compound  space group  functional  result  measured
hP12-WB2  P63/mmc  optB86b-vdW  ΔEf -0.33 eV/atom  -
zinc-blende GaAs  F-43m  revPBE+D3  highest zone-center phonon frequency with LO-TO splitting 288 cm⁻¹; longitudinal-optical (LO) phonon frequency at the Brillouin zone center 288 cm⁻¹  zone-centre LO phonon 292 cm⁻¹ (298 K, low electron density limit, Raman scattering)
hcp rhenium  P6₃/mmc, hexagonal  r2SCAN+rVV10  volume per atom 14.6 Å³/atom  volume 14.71 Å³/atom (diffraction)
GdRh2  Fd-3m  vdW-DF3-opt2  Gd spin moment 6.97 Bohr magnetons  -
bixbyite lutetium oxide  -  B3LYP  stiffness matrix element C33 239 GPa; stiffness matrix element C44 82.1 GPa; stiffness matrix element C66 82.1 GPa  -
RbBa₂P₅O₁₅  Pc, monoclinic  vdW-DF3-opt2  unit-cell edge length a 8.675 Å; lattice parameter b 7.301 Å; lattice constant c 13.841 Å; β angle 128.40 degrees  -
alpha-lithium iridate  -  PBE0  ΔEf -1.44 eV/atom  -
layered perovskite distrontium ruthenate  I4/mmm, tetragonal  BEEF-vdW  Ru spin moment 0.75 Bohr magnetons  -